First-principles data

Experiment gives Re3As7 (Im-3m) a volume of 16.54 Å³/atom (diffraction). According to PBEsol, Re$_{3}$As$_{7}$ (Im$\bar{3}$m, cubic) has a cell volume per atom of 16.7 Å3/atom.
At the PBEsol level, Pd$_{2}$Ta (Immm, orthorhombic) shows an electrical resistivity due to phonon scattering at 300 K along the least resistive direction of 10.71 μΩ·cm, a resistivity anisotropy ρ$_{max}$/ρ$_{min}$ of 2.54, a phonon contribution to the electrical resistivity at 77 K (Ziman formula) of 2.41 μΩ·cm, a temperature coefficient of resistivity (TCR) due to electron-phonon scattering at 300 K of 0.35 % per K, an electron mean free time in the Drude model at 300 K of 11.4 fs and a plasma frequency (PBEsol) of 5.62 eV.